Simulation summary

Task: estimate the CHGNet 0.3.0 (machine-learned potential) result for rocksalt hafnium mononitride [Fm3̄m, no. 225] (at a pressure of 10 GPa).
Answer: volume 11.2 A^3/atom
When HfN (Fm-3m) at ambient pressure is measured, the volume is 11.53 Å³/atom (diffraction).

Task: estimate the DFT-LDA result for tetragonal Hf₄ZrN₅ [I4/mmm, no. 139] (ε_biax = +1% in the (001) plane).
Answer: volume 11.4 A^3/atom

Task: estimate the PBE+D3(BJ) result for tetragonal ZrGeTe [P4/nmm, no. 129] (ε_[001] = +2.4%, uniaxial).
Answer: volume 21.1 A^3/atom
As measured, unstrained ZrGeTe (P4/nmm) has a volume of 21.42 Å³/atom (diffraction).

Q: What does r2SCAN meta-GGA give for monoclinic NbWTi₂O₈ [Cm, no. 8]?
A: The volume is 12.4 A^3/atom.

Task: estimate the SevenNet-0 (machine-learned potential) result for monoclinic In₆Se₇ [P2₁/m, no. 11] (ε_[100] = -1%, uniaxial).
Answer: volume 27.1 A^3/atom
Measurements on unstrained In6Se7 (P21) find a volume of 25.55 Å³/atom (diffraction).

Task: estimate the DFT (PBEsol) result for cubic LaAlO3 [Pm-3m].
Answer: volume 10.7 A^3/atom
Measurements on it find a volume of 11.11 Å³/atom (diffraction).

Q: What does DFT (PBEsol) give for CdSnPbBr6 [P312] (at 8 GPa)?
A: The volume is 27.2 A^3/atom.

Q: What does optB88-vdW give for trigonal potassium aluminium molybdate [P3̄m1, no. 164] (at a pressure of 4.5 GPa)?
A: The volume is 14.5 A^3/atom.

Task: estimate the PBEsol+D3 result for orthorhombic Si₂CGe [Pmm2, no. 25].
Answer: volume 15.4 A^3/atom

Task: estimate the DFT (PBE) result for monoclinic SnSiO₄ [C2, no. 5] (ε_[010] = +1.5%, uniaxial).
Answer: volume 18.6 A^3/atom

Q: What does DFT (PBEsol) give for L12 Pd3Sn [Pm-3m]?
A: The volume is 15.7 A^3/atom.
In the lab, Pd3Sn (Pm-3m) shows a volume of 15.61 Å³/atom (diffraction).

Q: What does MACE-MPA-0 (machine-learned potential) give for tetragonal Ca₂CuBiO₄ [P4/mmm, no. 123]?
A: The volume is 14.7 A^3/atom.

Task: estimate the optB86b-vdW result for cubic Mo₃SiC₄ [P4̄3m, no. 215].
Answer: volume 12.2 A^3/atom

Q: What does DFT (PBEsol) give for InGa2AlAs4 [Pm]?
A: The volume is 24.0 A^3/atom.

Q: What does r2SCAN meta-GGA give for hexagonal carborundum [P6̄m2, no. 187]?
A: The volume is 9.0 A^3/atom.
In experiments on SiC (24-layer polytype, R3m), the volume is 10.37 Å³/atom (diffraction).

Q: What does DFT (PBE) give for tetragonal Au₄ZrS₄ [I4̄2m, no. 121]?
A: The volume is 23.3 A^3/atom.